Cs3 Se2 Te2 in P-1, triclinic
functional: r2SCAN+rVV10
volume per atom: 42.4 Å³ per atom

La2 O7 Pt2 in Fd-3m, cubic
functional: hybrid DFT (HSE06)
volume per atom: 13.1 Å³ per atom

β-Na2ThF6
functional: DFT (r2SCAN)
volume per atom: 13.0 Å³ per atom

Bi2O2(C4O4) in P-1, no spin
functional: rev-vdW-DF2
volume per atom: 13.1 Å³ per atom

La2 Li1 Nb1 O6 in P21/c, monoclinic, no spin
functional: r2SCAN+U
volume per atom: 12.9 Å³ per atom

HfCrSi in Pnma
functional: DFT (r2SCAN)
volume per atom: 15.8 Å³ per atom

Ca2MgAs2 in Cmc21
functional: r2SCAN+rVV10
volume per atom: 24.9 Å³ per atom

C3 Ho2 Mo2 in C2/m, monoclinic
functional: DFT (r2SCAN)
volume per atom: 14.6 Å³ per atom
observed: volume 14.50 Å³/atom (diffraction)

samarium aluminate perovskite
functional: PBE0
volume per atom: 10.4 Å³ per atom
observed: volume 10.46 Å³/atom (diffraction)

Al6 Fe1 Ga2 in P-62m, hexagonal
functional: r2SCAN+rVV10
volume per atom: 15.3 Å³ per atom

Ga4 Hg1 P4 Se1 in R3m, rhombohedral
functional: DFT (r2SCAN)
volume per atom: 21.7 Å³ per atom

Cr5 S8 in C2/m, monoclinic
functional: r2SCAN+rVV10
volume per atom: 17.0 Å³ per atom

Mn1 Sb2 Sr1 in P4/nmm, tetragonal
functional: DFT (r2SCAN)
volume per atom: 28.5 Å³ per atom

cubic SFMO
functional: DFT (r2SCAN)
volume per atom: 12.3 Å³ per atom
observed: Sr2FeMoO6 (I4/mmm): volume 12.28 Å³/atom (diffraction)

B2 Cr1 In1 O6 in R-3, rhombohedral
functional: DFT (r2SCAN)
volume per atom: 9.5 Å³ per atom

Y4Ga2O9 in P21/c
functional: r2SCAN+rVV10
volume per atom: 13.9 Å³ per atom